{"compound": "hexagonal MoZrS4", "space_group": "P-6m2", "method": "r2SCAN+D3(BJ)", "volume [Å³/atom]": 20}
{"compound": "trigonal Cu2BrI", "space_group": "P3m1", "method": "SevenNet-0 (machine-learned potential)", "volume [Å³/atom]": 26}
{"compound": "monoclinic Ni2CoB3", "space_group": "C2/m", "system": "at 6 GPa", "method": "r2SCAN", "volume [Å³/atom]": 8}
{"compound": "ilmenite SnMgO3", "method": "PBE", "volume [Å³/atom]": 12}
{"compound": "orthorhombic NbZr3O8", "space_group": "Pmmm", "method": "r2SCAN", "volume [Å³/atom]": 11}
{"compound": "Pb2SnTiO6", "space_group": "Pmm2", "method": "SevenNet-l3i5 (machine-learned potential)", "volume [Å³/atom]": 14}
{"compound": "CdCu3O4", "space_group": "Pm", "method": "PBE", "volume [Å³/atom]": 12}
{"compound": "Sc2CuS3Se", "space_group": "P-6m2", "system": "+1.5% uniaxial strain along [11-20]", "method": "PBE+D3(BJ)", "volume [Å³/atom]": 21}
{"compound": "rhombohedral PbSiSe3", "space_group": "R3m", "system": "biaxial ε∥ = -1.6%, (0001) plane", "method": "rev-vdW-DF2", "volume [Å³/atom]": 25}
{"compound": "orthorhombic IrSc3C4", "space_group": "Immm", "method": "PBEsol", "volume [Å³/atom]": 11, "expt.": "IrSc3C4 (C2/m): volume 11.57 Å³/atom (diffraction)"}
{"compound": "trigonal InCu2ScO4", "space_group": "P-3m1", "method": "PBE", "volume [Å³/atom]": 14}
{"compound": "spinel CdLu2S4", "method": "MACE-MPA-0 (machine-learned potential)", "volume [Å³/atom]": 25, "expt.": "volume 23.41 Å³/atom (diffraction)"}